Computed values

At the r²SCAN level, a beryllium-for-aluminum substitution (site 2 of 3) in rhombohedral Ga5Al3As8 (space group R3m) (1 in every 9 substituted) shows a unit-cell edge length a of 3.999 Å, a unit-cell parameter c of 78.12 Å, a mean dopant-site bond length (CN = 4) of 2.292 Å and a ΔV/V (per-atom volumes) of -1.150 %.
At the r²SCAN level, a platinum-for-yttrium substitution in CrB-type yttrium monosilicide (x_Pt = 6.25%) shows a unit-cell edge length a of 4.264 Å, a lattice parameter b of 10.53 Å, a unit-cell parameter c of 3.821 Å, a mean dopant-site bond length (CN = 7) of 3.053 Å and a ΔV/V (per-atom volumes) of -1.247 %.
At the r²SCAN level, Fe8Al (space group I4/mmm) shows a unit-cell edge length a of 8.541 Å and a unit-cell parameter c of 2.931 Å.
According to r²SCAN, tetragonal HfSn2SiO8 (space group I-4m2) has a unit-cell edge length a of 6.706 Å and a unit-cell parameter c of 6.360 Å.
According to r²SCAN, KInGe2O6 (space group C2/c) has a unit-cell edge length a of 10.35 Å, a lattice parameter b of 9.528 Å and a unit-cell parameter c of 5.636 Å.
According to r2SCAN+D3(BJ), 6R-tantalum diselenide (space group R3m) has a unit-cell edge length a of 3.465 Å and a unit-cell parameter c of 37.88 Å. Experimentally, it has a = 3.46 Å (6R).
According to r²SCAN, a bismuth-for-lead substitution (site 3 of 4) in orthorhombic Pb4SnSe2Te3 (space group Fmm2) (1 in every 12 substituted) (remark: doubtful: the k-mesh, or the interpolation on it, may be too coarse) has a unit-cell edge length a of 6.329 Å, a lattice parameter b of 6.397 Å and a mean dopant-site bond length (CN = 6) of 3.106 Å.
At the r²SCAN level, triclinic InMnF3 (space group P-1) (remark: not the ground state) shows a unit-cell edge length a of 4.151 Å, a lattice parameter b of 5.745 Å and a unit-cell parameter c of 7.896 Å.
At the PBEsol level, gurimite (barium orthovanadate) shows a unit-cell edge length a of 5.736 Å and a unit-cell parameter c of 21.16 Å. When it is measured, a = 5.773, c = 21.339 Å (diffraction).
At the HSE06 level, a hafnium-for-titanium substitution (site 1 of 3) in orthorhombic Ti5Pt5Ge2Si3 (space group Imm2) (x_Hf = 20%) shows a unit-cell edge length a of 4.189 Å, a lattice parameter b of 20.93 Å, a unit-cell parameter c of 5.933 Å, a mean dopant-site bond length (CN = 4) of 2.614 Å and a ΔV/V (per-atom volumes) of 2.324 %.
According to HSE06, a potassium-for-cesium substitution (4-fold site) in triclinic Cs4In2S5 (space group P-1) (1 in every 16 substituted) has a unit-cell edge length a of 8.062 Å, a lattice parameter b of 9.764 Å, a unit-cell parameter c of 11.16 Å, a mean dopant-site bond length (CN = 4) of 3.354 Å and a ΔV/V (per-atom volumes) of -0.478 %.
At the r²SCAN level, PbHgSSe (space group P3m1) shows a unit-cell edge length a of 4.291 Å and a unit-cell parameter c of 7.173 Å.
At the r²SCAN level, a nickel-for-iron substitution in tetragonal RuFeIr6 (space group P4/mmm) (1 in every 4 substituted) (remark: doubtful) shows a unit-cell edge length a of 3.814 Å, a unit-cell parameter c of 7.638 Å, a mean dopant-site bond length (CN = 12) of 2.700 Å and a ΔV/V (per-atom volumes) of -0.341 %.
At the r²SCAN level, a zinc-for-lithium substitution in zinc-blende lithium chloride (1 in every 27 substituted) shows a unit-cell edge length a of 5.495 Å, a mean dopant-site bond length (CN = 4) of 2.610 Å and a ΔV/V (per-atom volumes) of 1.549 %.
At the r²SCAN level, a gallium-for-zinc substitution in monoclinic Sc2TiZnN (space group P2/m) (1 in every 6 substituted) shows a unit-cell edge length a of 4.135 Å, a lattice parameter b of 4.355 Å, a unit-cell parameter c of 4.355 Å, a mean dopant-site bond length (CN = 12) of 3.028 Å and a ΔV/V (per-atom volumes) of -0.114 %.
According to r²SCAN, orthorhombic TiTaCo5Pt (space group Pmm2) has a unit-cell edge length a of 3.606 Å, a lattice parameter b of 3.658 Å and a unit-cell parameter c of 7.311 Å.
According to PBEsol, a film, in (110) orientation, of FePd2Zn (around 8 Å in thickness) has a unit-cell edge length a of 3.914 Å, a lattice parameter b of 7.037 Å, a mean distance to the closest neighbouring atom of 2.560 Å and a thickness between the outermost atoms of 6.152 Å.
At the PBEsol level, hexagonal CePd2In (space group P6_3/mmc) shows a unit-cell edge length a of 4.600 Å, a unit-cell parameter c of 8.876 Å, a mass density of 9.552 g/cm^3, a mean distance to the closest neighbouring atom of 2.811 Å and a separation of the closest pair of atoms of 2.759 Å. In the lab, CePd2In (P63/mmc) shows a = 4.627, c = 9.197 Å (diffraction).
According to r²SCAN, a boron-for-carbon substitution (site 3 of 3) in triclinic Cu2C3S3 (space group P-1) (1 in every 12 substituted) has a unit-cell edge length a of 3.849 Å, a lattice parameter b of 8.335 Å, a unit-cell parameter c of 8.260 Å, a mean dopant-site bond length (CN = 2) of 1.510 Å and a ΔV/V (per-atom volumes) of 0.030 %.
According to r²SCAN, a lutetium-for-indium substitution in rock-salt indium monoselenide (space group Fm-3m) (1 in every 16 substituted) has a unit-cell edge length a of 5.886 Å, a mean dopant-site bond length (CN = 6) of 2.824 Å and a ΔV/V (per-atom volumes) of 1.087 %.
At the PBEsol level, a copper-for-tin substitution in hexagonal PtSn (1 in every 16 substituted) shows a unit-cell edge length a of 4.095 Å, a unit-cell parameter c of 5.446 Å, a mean dopant-site bond length (CN = 6) of 2.686 Å and a ΔV/V (per-atom volumes) of -1.226 %.
According to PBEsol, Na substituting for Ba in Ruddlesden-Popper Ba2ZrO4 (space group I4/mmm) (1 in 10) has a unit-cell edge length a of 4.176 Å, a unit-cell parameter c of 13.20 Å, a mean dopant-site bond length (CN = 9) of 2.945 Å and a ΔV/V (per-atom volumes) of -0.777 %.
According to HSE06, orthorhombic BaO8Cl2 (space group Fddd) has a unit-cell edge length a of 7.357 Å, a lattice parameter b of 11.75 Å and a unit-cell parameter c of 14.57 Å. Measurements on BaO8Cl2 (Fddd) find a = 7.286, b = 11.688, c = 14.304 Å (298 K, diffraction, on the paper's own axes).
According to r²SCAN, a silicon-for-carbon substitution (next to 6 V) in rhombohedral Ta2Nb2V3C7 (space group R-3m) (x_Si = 4.76%) has a unit-cell edge length a of 3.114 Å, a unit-cell parameter c of 52.56 Å, a mean dopant-site bond length (CN = 6) of 2.388 Å and a ΔV/V (per-atom volumes) of 2.491 %.